First-principles data

Compound	Symmetry	System	Functional	Remark	WF [eV]	measured
LaCd	-	(110) film, about 11 Å thick, with Mg for the outermost Cd	DFT-PBEsol	-	2.97	-
rhombohedral TaNbFe<sub>4</sub>Al<sub>2</sub>(11-20) slab	R-3m	10.4 Å thick film	DFT-PBE	doubtful	4.52	-
ThSb	-	film, in (001) orientation,, around 13 angstroms thick, outermost antimony swapped out for bismuth	rev-vdW-DF2	-	3.93	-
rhombohedral C	R-3m	freestanding sheet, 2 monolayers	DFT (LDA)	-	4.65	C (graphene monolayer, P63/mmc): work function 4.4 eV (monolayer, UPS)
monoclinic TiNbCu<sub>2</sub>(001) slab	P2/m	8.8 Å thick film	PW91	-	4.46	-
Nb<sub>2</sub>Mn	-	film, in (0001) orientation,, film thickness ~11 Å, {111}-oriented with respect to the parent cubic axes	DFT-PBEsol	-	3.51	-
Zr<sub>2</sub>PdZn	-	film, in (110) orientation,, around 10 angstroms thick, outermost palladium swapped out for gold	DFT-PBE	-	4.29	-
orthorhombic HfTa<sub>3</sub>(010) slab	Cmmm	9.5 Å thick film	DFT-PBEsol	-	4.51	-
trigonal Ni<sub>2</sub>AuIn<sub>2</sub>(11-20) slab	P3m1	4.3 Å thick film	DFT-PBEsol	-	4.49	-
Zr3Al	Pm-3m	(111) surface, 10.1 Å film	DFT-PBE	-	4.09	-
Ru2CoNi	Pmmm	(110) surface, 8.4 Å film	DFT-r2SCAN	doubtful	5.08	-
TaAl<sub>3</sub>	-	film, in (100) orientation,, roughly 8 angstroms thick	DFT-PBE	-	4.35	-
tetragonal LaNiBN(001) slab	P4/nmm	7.5 Å thick film	DFT-r2SCAN	-	2.05	-
monoclinic Co<sub>2</sub>Al<sub>3</sub>(100) slab	C2/m	14.8 Å thick film	DFT-PBE	doubtful: the cells may differ in a second way, such as a distortion that only some of them made, so their differences needn't come from the stated change	3.82	-
NbW3S5Se3	Cm	sheet, 1 layer	DFT-r2SCAN	doubtful	5.61	-
tetragonal BaNbMnAs<sub>2</sub>(100) slab	I-4m2	8.0 Å thick film	DFT-PBEsol	-	3.73	-
monoclinic RuCoSi<sub>2</sub>(100) slab	P2<sub>1</sub>	13.8 Å thick film	DFT-PBE	-	4.44	-
orthorhombic CoRu(001) slab	Cmcm	11.7 Å thick film	optB86b-vdW	-	5.24	-
Mg<sub>2</sub>ZnO<sub>3</sub>	-	film, in (001) orientation,, ~9 Å thick ({110} of the parent cubic lattice), outermost Mg replaced by Cu	DFT (LDA)	-	6.03	-
TiNbRu2	-	(110) film, about 9 Å thick, with Ir for the outermost Ru	DFT-PBEsol	-	4.40	-
hexagonal close-packed Tc(10-10) slab	-	9.4 Å thick film	rev-vdW-DF2	-	4.75	Tc (P63/mmc): work function 4.88 eV (polycrystal)
orthorhombic Ba<sub>3</sub>Al<sub>2</sub>Si<sub>2</sub>(100) slab	Immm	10.6 Å thick film	DFT-PBE	-	2.96	-
monoclinic TiVSi<sub>4</sub>(010) slab	P2<sub>1</sub>/m	5.3 Å thick film	DFT (LDA)	-	4.60	-
orthorhombic RuSeTe(100) slab	Pmn2<sub>1</sub>	5.9 Å thick film	RPBE	-	4.46	-
tetragonal Al<sub>2</sub>CoCu(110) slab	P4/mmm	4.0 Å thick film	DFT (LDA)	-	4.84	-
tetragonal Ta<sub>2</sub>RuCo(110) slab	P4/mmm	4.3 Å thick film	DFT-PBEsol	-	4.38	-
hexagonal RhCo(10-10) slab	P6<sub>3</sub>/mmc	6.8 Å thick film	WC	-	4.88	-
BaSrHf2Se12	-	sheet	DFT-PBE	doubtful	6.03	-
bcc W(111) slab	-	4.6 Å thick film	DFT-PBE	doubtful	4.01	work function 4.49 eV (bcc, (111) face, mean of 11 values, field emission)
nisbite (NiSb<sub>2</sub>)	-	(010) slab, 9.6 Å thick film	DFT-r2SCAN	-	4.68	-
tetragonal HfZrC<sub>2</sub>(110) slab	P4/mmm	9.3 Å thick film	DFT-PBEsol	-	4.08	-
hcp Ti(0001) slab	-	4.6 Å thick film	DFT-PBE	-	4.26	work function 4.45 eV (hcp, (0001) face)